First-principles data

Q: What does r2SCAN meta-GGA give for Ni5In (Cmmm)?
A: The volume is 11.9 Å³ per atom.

Q: What does DFT (PBEsol) give for Ru3Si (P4/mmm)?
A: The volume is 12.9 Å³ per atom.

Q: What does HSE06 hybrid DFT give for NiAu3In2 (P-3m1)?
A: The volume is 17.6 Å³ per atom.

Task: estimate the HSE06 hybrid DFT result for Sc4MgZn3Sn4 (Imm2).
Answer: volume 20.5 Å³ per atom

Task: estimate the PET-OMat-S+D3(BJ) (machine-learned potential) result for CBrN (Pmmn).
Answer: volume 22.2 Å³ per atom

Q: What does DFT (PBEsol) give for HgZnSe2 (I-42d)?
A: The volume is 25.3 Å³ per atom.

Task: estimate the revTPSS result for NbW4MoC6 (P-6m2).
Answer: volume 10.5 Å³ per atom

Task: estimate the r2SCAN meta-GGA result for K2TeSe3 (Cc) (remark: doubtful: it relaxed to a cell whose proportions differ from the given one's by over 8%).
Answer: volume 35.4 Å³ per atom

Task: estimate the r2SCAN meta-GGA result for MgPtPdAl (F-43m).
Answer: volume 14.8 Å³ per atom

Q: What does PBE0-1/3 give for SrSnWO6 (P312)?
A: The volume is 14.4 Å³ per atom.

Task: estimate the SOGGA result for In2Ga3As4Sb (Cm).
Answer: volume 25.6 Å³ per atom

Q: What does GFN1-xTB (tight binding) give for δ-Ga2O3 (at a pressure of 3 GPa)?
A: The volume is 10.6 Å³ per atom.
As measured, Ga2O3 (C2/m) at ambient pressure has a volume of 10.44 Å³/atom (273 K, diffraction).

Q: What does PET-OMAD-S (machine-learned potential) give for Ba2Pb2SbSe2Br (I4/mmm)?
A: The volume is 34.7 Å³ per atom.

Q: What does r2SCAN+SOC give for B19 WIr (Pmma) (-0.8% biaxial strain in the (001) plane)?
A: The volume is 14.7 Å³ per atom.
As measured, unstrained WIr (Pmma) has a volume of 14.78 Å³/atom (diffraction).

Q: What does HISS give for IrRh (P-6m2)?
A: The volume is 13.6 Å³ per atom.

Task: estimate the PET-OMat-S (machine-learned potential) result for InAlB2P4 (Pmm2) (at a pressure of 5 GPa).
Answer: volume 16.2 Å³ per atom

Task: estimate the r2SCAN0 result for GaAsSSe3 (P1).
Answer: volume 26.6 Å³ per atom

Q: What does DFT (PBEsol) give for Ag4TiGeS6 (P1)?
A: The volume is 21.5 Å³ per atom.

Task: estimate the vdW-DF3-opt2 result for CrSi (P2_13).
Answer: volume 12.0 Å³ per atom
In the lab, it shows a volume of 12.33 Å³/atom (diffraction).

Q: What does r2SCAN meta-GGA give for PdNi5 (Cmmm)?
A: The volume is 11.3 Å³ per atom.

Task: estimate the PET-OMat-S+D3(BJ) (machine-learned potential) result for Li3NbS4 (P-43m).
Answer: volume 25.5 Å³ per atom

Q: What does DFT (PBEsol) give for Al3GaGeAs2Se (Cm)?
A: The volume is 23.2 Å³ per atom.

Q: What does DFT (PBEsol) give for ZnGaAlS2O2 (C2)?
A: The volume is 16.2 Å³ per atom.

Q: What does MS-B86bl give for Ti2NbBi (P4/mmm)?
A: The volume is 18.9 Å³ per atom.